Q: What does HSE06 give for PbSb2O6 in P-31m?
A: The computed energy band gap is 3.3 eV.
In the lab, it shows an optical gap of 3.54 eV (taking the edge as indirect, at an unstated temperature, by diffuse reflectance, on a powder).